In the lab, CsBr (Pm-3m) shows a band gap of 7.3 eV. r²SCAN0 gives B2 CsBr a calculated electronic band gap of 6.77 eV.
r²SCAN+D4 gives post-perovskite CaPtO₃ a bulk elastic modulus of 173 GPa.
revPBE+D3 gives Bi2 Ca1 Mg2 [P3̄m1, No. 164] a formation energy of -0.55 eV per atom.
hybrid DFT (HSE06) gives Rh2 Sn1 Ti1 [I4/mmm, No. 139] a formation energy of -0.97 eV per atom.
optB88-vdW predicts that sylvanite AgAuTe₄ has a formation energy of -0.06 eV per atom.
r²SCAN+D3 predicts that A15 Nb3Sn [Pm-3n] has a magnetic moment per atom of 0.13 μ_B/atom.
In the lab, Cd1 Cu2 S4 Si1 (Pmn21) shows a volume of 19.24 Å³/atom (diffraction). revPBE+D3 predicts that Cd1 Cu2 S4 Si1 [Pmn2₁, No. 31] has a volume per atom of 18.5 A^3/atom.
In experiments on CdO (Fm-3m), the formation enthalpy is -258.4 kJ/mol, or -1.339 eV/atom (298 K, Kubaschewski thermochemical tables). PET-OMATPES (a learned potential that was trained on r²SCAN), at its own relaxed structure and not DFT's predicts that B1 CdO has a formation energy of -1.23 eV per atom.